formula	symmetry	system	method	remark	computed energy band gap [eV]	expt.
thallium lead iodide	No. 221	-	GW (G₀W₀@PBE)	-	2.11	TlPbI3 (Cmcm): band gap 2.23 eV (powder, 295 K, diffuse reflectance)
WMoO6	No. 65	under 5 GPa	WC	doubtful: the gap is so narrow that the bands may be crossed or inverted	0.03	-
TaVO5	No. 107	under 6 GPa	PBE	-	0.22	-
C3Si	No. 156	-	GFN1-xTB (tight binding)	-	1.68	-